Simulation summary

## AuO2 (#69), (001) biaxial strain, ε = +3%
rev-vdW-DF2 results
DOS within ~0.2 eV of EF: 0.868 states/eV per atom
average Fermi velocity: 2.335 10⁵ m/s
energy difference ΔE with respect to the unstrained lattice: 14.58 meV/atom
half-trace of the in-plane stress tensor (compression negative): 4.755 GPa

## bcc Co
PBE results
net magnetization: 1.70 μ_B/atom
experimental value: saturation moment per atom = 1.41 μB (bcc)

## MoRu4 (#187), biaxially strained by +2% in the (0001) plane, cell otherwise fixed
PET-OMat-S (machine-learned potential) results
energy difference ΔE with respect to the unstrained lattice: 21.22 meV/atom
half-trace of the in-plane stress tensor (compression negative): 11.59 GPa

## InN3ScY (#44), lattice fixed to that of YScGaN3
r²SCAN results
me*: 0.40 m_e

## Li3S5SeV3 (#8), (001) biaxial strain, ε = +0.75%
PBE results
DOS within ~0.4 eV of EF: 0.496 states/eV per atom

## TaMoN2 (P-3m1)
LDA results
DOS within ~0.4 eV of EF: 0.422 states/eV per atom

## MnSe (#36)
PET-OMat-S (machine-learned potential) results
remark: doubtful
atomic volume: 26.1 Å^3/atom
experimental value: MnSe (P63mc): volume = 24.70 Å³/atom (diffraction)

## alpha-Ti (#194), (0001) biaxial strain, ε = +2.4%
PBE results
atomic volume: 17.8 Å^3/atom
experimental value: unstrained Ti (P63/mmc): volume = 17.66 Å³/atom (diffraction)

## InN2Sc (#156)
MACE-MPA-0 (machine-learned potential) results
bulk modulus: 110 GPa

## rocksalt CTa
r²SCAN results
DOS within ~0.2 eV of EF: 0.306 states/eV per atom
average Fermi velocity: 9.951 10⁵ m/s

## GaSnZr6 (#187)
PET-OMat-S (machine-learned potential) results
softest optical mode frequency at q = 0 (negative if unstable): 87.97 1/cm

## Fe2O3 (#167), (0001) biaxial strain, ε = -3%
WC results
DOS within ~0.2 eV of EF: 0.748 states/eV per atom
spin polarization near the Fermi level: -99.23 %
largest local spin magnetic moment μ_spin: 0.896 μ_B
experimental value: unstrained Fe2O3 (hematite, R-3c): ordered moment = 4.9 μB (for Fe, bulk)

## AlO6Rb6Tl (#8)
HSE06@PBE results
theoretical band-gap energy: 2.82 eV

## CrF6Rb3 (#225)
r²SCAN results
net magnetization: 0.30 μ_B/atom

## scheelite-type NaO4I (I41/a), +3% biaxial strain in the (001) plane
PBE results
a: 5.596 angstrom
c-axis length: 11.89 angstrom
density: 3.816 g/cm3
average distance from each atom to its closest neighbor: 1.938 angstrom
shortest bond length from Na to its first coordination sphere: 2.613 angstrom
longest Na–neighbour distance in the first coordination sphere: 2.705 angstrom
experimental value: unstrained NaO4I (H0_4, tetragonal, I41/a): density = 4.174 g/cm³; unstrained NaO4I (scheelite type, I41/a): a = 5.32, c = 11.93 Å

## O4SbSc (#82)
r²SCAN results
bulk modulus: 8 GPa

## Ba2TiSnO6 (Pmm2), +2% biaxial strain in the (001) plane
rigid-ion Morse (force field) results
remark: doubtful
energy difference ΔE with respect to the unstrained lattice: 8.260 meV/atom
half-trace of the in-plane stress tensor (compression negative): 4.752 GPa

## GdRhSb2 (P4/nmm)
PBE+U results
enthalpy of formation: -0.77 eV/atom

## HfO8Ti3 (#12)
r²SCAN results
remark: doubtful
me*: 0.99 m_e

## Al2AsGa2Sb3 (#115)
PBEsol results
stiffness matrix element C33: 86.60 GPa
stiffness matrix element C44: 39.39 GPa
ν_VRH: 0.263
Vickers hardness HV from an empirical formula: 4.756 GPa
longitudinal sound velocity vl (polycrystalline): 4.520 km/s
polycrystalline shear wave velocity: 2.564 km/s

## Al2PAs (R3m), +1.5% uniaxial strain along [11-20], other dimensions held
SevenNet-l3i5+D3(BJ) (machine-learned potential) results
remark: without LO-TO splitting
highest optical phonon frequency at Γ: 413 1/cm

## HfSn3O8 (Pmmm)
vdW-DF-C09 results
remark: doubtful: it includes the strain energy of another functional's geometry
enthalpy of formation: -2.27 eV/atom

## B2 LiPd
MACE-MPA-0 (machine-learned potential) results
bulk modulus: 61 GPa

## AgAl9CuIr (#99), biaxially strained by +2.25% in the (001) plane, cell otherwise fixed
PBEsol results
theoretical band-gap energy: 0.00 eV